First-principles data

intermetallic Mn7Pd9 [I4/mmm, no. 139], +2.4% biaxial strain in the (110) plane by BEEF-vdW (remark: not the ground state) => mean density of states in a window of roughly ±0.4 eV centred on EF 0.454 states/eV per atom, spin polarisation of the electronic states near the Fermi level -33.90 %, maximum local spin moment 3.994 μB
calcium niobium bismuth oxide Ca2NbBiO6 [R3, no. 146] by PBEsol => lowest photon energy hν with α ≥ 10 μm⁻¹ 2.907 eV, R at 589 nm 19.51 %, refractive index at 589 nm 2.582, imaginary refractive index (589 nm) 0.000, refractive index at 193 nm 1.875, imaginary refractive index (193 nm) 1.492
AcCuTeO6 [P312] by r²SCAN => average volume per atom 13.9 Å³ per atom
intermetallic HfMnCoPt [Pmmm, no. 47], on the lattice of VMnCoPt by GAM => total magnetic moment per atom 0.93 μ_B/atom
Fe3Pd [Cmmm] by PBEsol => average volume per atom 12.3 Å³ per atom [experiment: Fe3Pd (Pm-3m): volume 13.91 Å³/atom (diffraction)]
triclinic tetrathiafulvalene (C6H4S4), at 3 GPa by rVV10 => calculated E_gap 1.32 eV
mercury thallium lead bromide HgTl2PbBr4 [C2/m, no. 12], -1.5% biaxial strain in the (100) plane, other dimensions held by GLLB-SC => electron band mass 0.36 m_e
Sc4BSb2 [I4/mmm, no. 139], -3% biaxial strain in the (100) plane by PBEsol => average volume per atom 20.2 Å³ per atom
titanium bismuth scandium oxide TiBi2ScO6 [R3, no. 146] by PBEsol => bulk modulus B 127 GPa
Ge3Si2C [Cm, no. 8] by r²SCAN => calculated E_gap 0.00 eV
cobalt ruthenium nickel silicide CoRuNiSi6 [P3m1, no. 156] by SCAN (remark: doubtful: it includes the strain energy of another functional's geometry) => ΔEf -0.38 eV/atom
Pt5InGe [P4/mmm] by MACE-MPA-0 (machine-learned potential) (remark: without LO-TO splitting) => highest phonon wavenumber at q = 0 (without LO–TO splitting) 232 cm⁻¹
Pt5PbP [P4/mmm], -2.4% biaxial strain in the (110) plane by r²SCAN => average volume per atom 16.0 Å³ per atom
GeSe2 [I-42d], +0.8% biaxial strain in the (001) plane by HSE06 => calculated minimum vertical band gap 2.813 eV, directionally averaged hole effective mass (harmonic mean) 0.523 m_e, strain energy Es 0.178 meV per atom, mean biaxial stress (tension positive) 0.126 GPa [experiment: unstrained GeSe2 (P21/c): band gap 2.74 eV (at an unstated temperature)]
intermetallic Ti2Mo3 [R-3m, no. 166] by HSE06 => mean density of states in a window of roughly ±0.2 eV centred on EF 0.778 states/eV per atom
GeSn6C [R3m, no. 160], at 2 GPa by r²SCAN => relative volume change -3.931 %
intermetallic Ru2Pt2Ni5 [C2/m, no. 12] by PBEsol => density 13.37 g/cc, average nearest-neighbor distance 2.486 Å, a 13.31 Å, b 2.639 Å, c lattice constant 6.875 Å, angle between the a and c axes of the conventional cell 114.4 °
cadmium lead sulfide CdPb4S5 [I4/mmm, no. 139], +1% uniaxial strain along [100] by evGW@r2SCAN => calculated E_gap 1.27 eV
C10H12N2O4 [P-1, no. 2] by r2SCAN+D3(BJ) (remark: doubtful) => electron band mass 4.19 m_e
NbPt2Se4Te2 [Cm, no. 8], -0.5% uniaxial strain along [010] by rev-vdW-DF2 => average volume per atom 23.2 Å³ per atom
Ti2NbCo8Al [Fmmm], +2% biaxial strain in the (001) plane by r2SCAN-L => mean density of states in a window of roughly ±0.4 eV centred on EF 1.026 states/eV per atom
C3H7PO2 [P-1, no. 2], at 4 GPa by r2SCAN+D3(BJ) => electron band mass 3.49 m_e
GaAl5P4As2 [Cm], -2% biaxial strain in the (001) plane by PBEsol (remark: doubtful) => electron band mass 0.39 m_e
CsCd4N2As [P4/mmm], on the lattice of CsZn4N2As by HSE06 => calculated E_gap 0.00 eV